crystal  symmetry  system  functional  remark  atomic volume [A^3/atom]  observed
C₄H₁₀F₄SiS₂  P2₁/c, #14  -  rVV10  -  10.0  -
SnVS2Se2  P-3m1  -  rVV10  -  22.5  -
Mn₆O (manganese oxide)  P3̄1m, #162  -  PET-OMat-S (machine-learned potential)  doubtful: it relaxed to a cell whose proportions differ from the given one's by over 8%  17.0  -
Ce₂CoGe (cerium cobalt germanide)  P2₁/m, #11  -  PBEsol  -  20.5  -
CoAg₂CuSn₄ intermetallic  P3m1, #156  -  r2SCAN  -  20.2  -
C4N5Se3  P-1  -  optPBE-vdW  -  15.5  -
Sc6Ru4FeCo  P4/mmm  +1% uniaxial strain along [100]  PBEsol  -  15.6  -
Ag₂PdAu₉ intermetallic  C2/m, #12  -  MACE-MPA-0 (machine-learned potential)  -  17.8  -
Cs2AgCuTe2  P-6m2  -  SevenNet-0 (machine-learned potential)  -  37.3  -
Cd₃SnSeTe₃  R3m, #160  -  PBEsol  -  26.7  -
Mn2FePtNi8  Cm  +0.8% biaxial strain in the (100) plane  PET-OMat-S (machine-learned potential)  -  11.8  -
Ga₂SbNAs₂  P3m1, #156  -  r2SCAN  -  20.1  -
AlB₃As₄  R3m, #160  -  PBEsol  -  15.7  -
NaTi₂O₄ (sodium titanium oxide)  Fd3̄m, #227  -  PBEsol  -  11.4  NaTi2O4 (Pnma): volume 10.51 Å³/atom (diffraction)
Ga₂Al₂N₃P  Cm, #8  under uniaxial strain of +2% in the [001] direction  PET-OMat-S (machine-learned potential)  -  13.5  -
GaAl₂C (gallium aluminum carbide)  R3̄m, #166  -  r2SCAN  -  14.6  -
U₂RhC₂ (uranium rhodium carbide)  I4/mmm, #139  -  r2SCAN  doubtful  15.2  -
UFeSe₃ (uranium iron selenide)  Cmcm, #63  -  PBEsol  -  18.3  -
V₂MoSi₂ (vanadium molybdenum silicide)  P4/mbm, #127  -  PET-OMat-S (machine-learned potential)  -  13.6  -
La2ZnIrO6  P21/c  at 5 GPa  PBEsol  -  12.1  -
Sb₄SeSTe₄  Pm, #6  -  r²SCAN+D3(BJ)  -  30.7  -
BiSbP₂Te₆  Cm, #8  ε_biax = -3% in the (100) plane  rev-vdW-DF2  -  29.5  -
CAl₄Cl₆O  R3m, #160  -  r²SCAN+rVV10  -  25.7  -
In8P4As3Sb  P3m1  -  MACE-MPA-0 (machine-learned potential)  -  28.8  -
UOsB4  Cmmm  -  PBEsol  -  9.9  -
Pb₆Ge₄Se₄TeS₅  Pm, #6  -  r2SCAN  -  26.5  -
Cu2HgPbSe2Te2  C2  -2% uniaxial strain along [001]  r2SCAN  -  28.1  -
Bi2S2Se  Immm  -  LDA  -  29.6  -
Ba₂AlO₃Br  P4/nmm, #129  -  MS1  -  19.1  -
Hf₂V₃Rh intermetallic  R3̄m, #166  ε_biax = -0.5% in the (0001) plane  r2SCAN  -  16.0  -
Hf₆C₂B  P3̄1m, #162  P3̄1m site ordering, fraction of unlike pairs = 67%  PBEsol  -  16.5  -
RhSbTe  Pmn2₁, #31  -  AM05  -  22.6  -